First-principles data

1. (210)-oriented ordered CdTe0.25Se0.75 surface [P-43m, #215]: the study of adsorption in HSE06+D4 (starting from r2SCAN+rVV10's structures) HSE06-D4 adsorption energy of CO -0.34 eV
2. AgIn2AsS2 [I-4m2, #119]: r2SCAN+rVV10 formation energy per atom -0.5 eV/atom
3. Ag2HgSiSe3S [Cm, #8]: DD-r2SCANH with spin-orbit coupling DD-r2SCANH minimum direct gap minus fundamental gap 0.10 eV
4. ordered BaZr0.75Ti0.25O3 [P4/mmm, #123]: r2SCAN+rVV10 G 106 GPa, elastic modulus 264 GPa
5. (110)-oriented K2SnSe3 surface [P-1, #2]: r2SCAN+rVV10 surface formation energy 0.2 J m⁻²
6. NbCuSi [P4/nmm], (111) surface: r2SCAN meta-GGA energy of hydrogen adsorption with the regularized-restored SCAN (r²SCAN) functional -0.71 eV, energy of sulfur adsorption with the regularized-restored SCAN (r²SCAN) functional -1.89 eV, r²SCAN adsorption energy difference ΔE_H* − ΔE_S* 1.19 eV
7. CaThN2 [R-3m, #166]: r2SCAN meta-GGA formation energy per atom -1.6 eV/atom
8. SmSI [R-3m, #166]: HSE06 hybrid DFT (remark: 4f levels left out) theoretical band gap E_g 3.3 eV
9. (211)-oriented YMnAl surface [Imma, #74]: r2SCAN meta-GGA surface formation energy 1.4 J m⁻²
10. PdPt8 [I4/mmm, #139]: r2SCAN meta-GGA relative area of the {001} form in the equilibrium morphology 0.7 %
11. C14 Laves phase TiFe2 [P6_3/mmc, #194]: r2SCAN meta-GGA largest site-resolved magnetic moment 2.56 μB, magnetisation μ_0M 1.00 T, abs(P(E_F)) 11 %; vs experimental value: ordered moment = 1.4 μB (for Fe, the largest, on the 6h site, at 4 K)
12. Hf6Pt7Al16 [Fm-3m], (111) surface: r2SCAN meta-GGA non-dissociative CH4 adsorption energy with the r2SCAN functional -0.22 eV
13. ZnSb2O4 [P42/mbc]: r2SCAN+rVV10 magnetization M 0.0 μ_B/atom
14. BiTe [P-3m1]: rev-vdW-DF2 volume per atom 35 Å³/atom; vs experimental value: volume = 33.94 Å³/atom (diffraction)
15. Bi4InSe7 [C2/m, #12]: r2SCAN+rVV10 magnetization M 0.0 μ_B/atom
16. NaZnAs [P4/nmm, #129]: r2SCAN+rVV10 magnetization M 0.0 μ_B/atom